First-principles data

Calculations on ErOF (R-3m, No. 166) with PBEsol yield an a-axis length of 3.761 Å, a lattice constant c of 18.77 Å, a ρ of 8.764 g/cm3, an average nearest-neighbor distance of 2.294 Å, a shortest O–X distance (X in the first shell) of 2.241 Å and a distance from O to its farthest first-shell neighbor of 2.242 Å. Measurements on it find a = 3.782, c = 18.81 Å (rhombohedral, hexagonal axes). Measurements on ErOF (phase not stated) find a density of 8.65 g/cm³. With r2SCAN, we obtain for CuCoO3 (C2/m, No. 12) an a-axis length of 4.901 Å, a b-axis lattice constant of 8.298 Å, a lattice constant c of 5.274 Å, a ρ of 5.919 g/cm3, an average nearest-neighbor distance of 1.846 Å and a conventional unit-cell parameter β of 116.9 deg. With r2SCAN+D3(BJ), we obtain for Sb4Te3 (R-3m, No. 166) (uniaxial strain ∥ [0001]: -1.2%) an a-axis length of 4.311 Å, a lattice constant c of 83.06 Å, a ρ of 6.482 g/cm3, an average nearest-neighbor distance of 3.002 Å, a shortest Sb–X distance (X in the first shell) of 2.917 Å and a distance from Sb to its farthest first-shell neighbor of 3.168 Å. As measured, unstrained Sb4Te3 (R-3m) has a = 4.275, c = 83.564 Å (293 K, diffraction). With r2SCAN, we obtain for Ti8SiGeC4S2 (Imm2, No. 44) (at a pressure of 16 GPa) an a-axis length of 3.050 Å, a b-axis lattice constant of 23.55 Å, a lattice constant c of 5.292 Å, a ρ of 5.207 g/cm3, an average nearest-neighbor distance of 2.201 Å and a shortest Ti–X distance (X in the first shell) of 2.084 Å.